{"formula": "ZnF2", "sg": "P3121", "xc": "DFT (PBE)", "volume [Å3/atom]": 19.2, "experimental value": "ZnF2 (P42/mnm): volume 11.56 Å³/atom (diffraction)"}
{"formula": "chalcopyrite magnesium germanium phosphide", "xc": "r2SCAN+rVV10", "density [g/cm³]": 3.02, "ΔE vs. competing phases [meV/atom]": 12, "cohesive energy per atom [eV atom⁻¹]": 3.64, "experimental value": "MgGeP2 (sphalerite, F-43m): density 2.92 g/cm³ (298 K, X-ray)"}
{"formula": "MnWI5", "sg": "Cmme", "xc": "r2SCAN+U+rVV10", "density [g/cm³]": 5.18}
{"formula": "PmSmN2", "sg": "R-3m", "xc": "r2SCAN+rVV10", "volume [Å3/atom]": 16.3}
{"formula": "Ni5Al6Si4", "sg": "I4/mmm", "xc": "DFT (r2SCAN)", "volume [Å3/atom]": 14.0}
{"formula": "magnesium nitrate", "sg": "Pa-3, #205", "xc": "PBE0", "theoretical E_g^dir [eV]": 6.82, "density [g/cm³]": 2.25, "ΔE vs. competing phases [meV/atom]": -187, "experimental value": "density 2.3 g/cm³ (cubic, approximate)"}
{"formula": "CsPH2", "sg": "Amm2, #38", "xc": "G0W0 from r2SCAN, before the exciton", "theoretical G0W0 band gap without excitonic effects [eV]": 3.91}
{"formula": "LiCuFeF6", "sg": "C2, #5", "xc": "DFT (r2SCAN)", "magnetic moment per atom [μB/atom]": 0.00}
{"formula": "CsCl-type cerium monotelluride", "xc": "DFT (PBE)", "largest atom-resolved magnetic moment [μB]": 1.39, "spontaneous magnetization [T]": 0.36, "absolute DOS spin polarization at E_F [%]": 91, "lowest energy among non-FM spin configurations, referenced to FM [meV per magnetic atom]": 0.0, "experimental value": "CeTe (Fm-3m): ordered moment 0.3 μB (for Ce)"}
{"formula": "BeClF", "sg": "I-4", "xc": "DFT (r2SCAN)", "volume [Å3/atom]": 17.8}
{"formula": "Ba2N2(CN2)", "sg": "C2/m, #12", "xc": "DFT (r2SCAN)", "density [g/cm³]": 4.17, "ΔE vs. competing phases [meV/atom]": 22, "cohesive energy per atom [eV atom⁻¹]": 5.20, "total DOS at the Fermi energy [per eV per atom]": 0.23}
{"formula": "CsTiBr3", "sg": "P63/mmc", "xc": "r2SCAN+rVV10", "E_form [eV atom⁻¹]": -1.72}
{"formula": "CaMgP2Se6", "sg": "P-31c, #163", "xc": "an optimally tuned hybrid with spin-orbit coupling", "theoretical VBM–CBM gap [eV]": 3.83}
{"formula": "BaSr3Nb2Mo2O12", "sg": "P4/n", "xc": "DFT (r2SCAN)", "volume [Å3/atom]": 13.2}
{"formula": "CaNi(CO3)2", "sg": "R-3, #148", "xc": "r2SCAN+U", "theoretical VBM–CBM gap [eV]": 3.92}
{"formula": "MoTcBr7", "sg": "Amm2, #38", "xc": "r2SCAN+rVV10", "E_form [eV atom⁻¹]": -0.59}